PET-OMat-S (machine-learned potential) gives MnFePtNi (space group Pmmm) (-1.5% uniaxial strain along [100]) an energy relative to the unstrained cell of 0.952 meV/atom and a uniaxial stress, positive in tension of -1.600 GPa. PBEsol gives rhombohedral Al2 Li3 (space group R-3m) a volume of 16.1 Å³ per atom. revPBE+D3(BJ) gives rhombohedral Al1 Cd1 In1 O4 (space group R3m) (+2% axial strain in the [0001] direction) a mean electron mass of 0.22 electron masses. PBE predicts that In3Al2BP6 (space group Cm) has a mean distance from the P site to its first shell of neighbours of 2.312 Å. CHGNet 0.3.0 (machine-learned potential) gives β-quartz silica (at 2 GPa) a volume of 13.8 Å³ per atom. Measurements on SiO2 (P6222) at ambient pressure find a volume of 13.23 Å³/atom (diffraction). PBEsol gives orthorhombic O4 Ru1 V1 (space group Cmmm) (+3% biaxial strain parallel to (001), zero out-of-plane strain) a density of states within about 0.2 eV of the Fermi level of 0.585 states/eV per atom, an energy relative to the unstrained cell of 32.56 meV/atom and a mean in-plane stress, positive in tension of 16.56 GPa. LDA predicts that monoclinic Au1 Mo2 O8 Sb1 (space group P2) has a volume of 12.5 Å³ per atom. r2SCAN gives scheelite hafnium germanate (at 5 GPa) a mean electron mass of 0.79 electron masses. PBEsol predicts that monoclinic Au7 Cu1 (space group C2/m) (+1% equibiaxial strain in (100)) has a longest distance from Au to its first shell of neighbours of 2.950 Å and a strain normal to the (100) plane of -1.232 %. HSE06 predicts that tetragonal Br1 Cd1 I1 (space group P-4m2) (with the lattice vectors of HgBrI) has a computed band gap of 2.92 eV. LDA (VWN) gives rhombohedral C2 Lu1 Nb1 (space group R-3m) a density of states at the Fermi level of 0.168 states/eV per atom and a mean Fermi velocity of 5.167 10⁵ m/s. r2SCAN gives a two-dimensional crystal of S2 Se1 Te1 Ti2 (remark: doubtful) a work function of 5.04 eV.